In experiments on Mn2 O5 Sr2 (Pbam), the ordered moment is 3.44 μB (for Mn, 20 K, neutron powder diffraction). When tetragonal Mn2 O5 Sr2 (space group P4/mmm) (spins alternating (100) planes) is calculated with DFT-LDA, the D(E) averaged from about 0.2 eV below to about 0.2 eV above E$_F$ is 0.140 states/eV per atom, the maximum site-projected spin moment is 2.654 μ_B and the total energy relative to the ferromagnetically initialized calculation is -147.9 meV per Mn atom.

When Si7C (space group P3m1) is calculated with DFT-LDA, the D(E) averaged from about 0.2 eV below to about 0.2 eV above E$_F$ is 0.094 states/eV per atom.

When In2GaSb3 (space group Cc) (+0.5% biaxial strain in the (010) plane) is calculated with r2SCAN meta-GGA (remark: doubtful: the gap is so narrow that the bands may be crossed or inverted), the calculated E$_{gap}$ is 0.0 eV.

Experiment gives unstrained C (diamond, Fd-3m) a highest zone-centre phonon of 1332 cm⁻¹ (single crystal, T2g, Raman). We ran r2SCAN+rVV10 on 3R graphite (C) (+1% biaxial strain in the (0001) plane) (remark: without LO-TO splitting) and found that its highest-frequency Γ mode without LO–TO splitting is 1532 1/cm.

We ran DFT (PBEsol) on AlNb2Mo3Co7 (space group R3m) and found that its net magnetization is 0.1 μB per atom.

We ran PBE+D3(BJ) on trigonal ordered HfSe$_{1.4}$Te$_{0.6}$ (space group P3m1) (+1.12% shear strain between [11-20] and [0001]) and found that its mean distance to the closest neighbouring atom is 2.707 angstrom, its min. Hf–1NN distance is 2.651 angstrom and its longest center-to-vertex distance in the Hf coordination polyhedron is 2.879 angstrom.

When trigonal C2 Si1 Ti1 (space group P3m1) (on the lattice of HfSiC2) is calculated with GW (G0W0 from PBE), the calculated E$_g$ (direct) is 1.776 eV.

When hexagonal Al1 In1 O3 (space group P6$_3$/mmc) (-0.75% biaxial strain in the (0001) plane) is calculated with LAK, the orientationally averaged effective hole mass (harmonic average) is 1.586 m₀, the E$_{strain}$ is 1.646 meV/atom and the direction-averaged in-plane stress σ$_{ip}$ (positive for tension) is -2.625 GPa.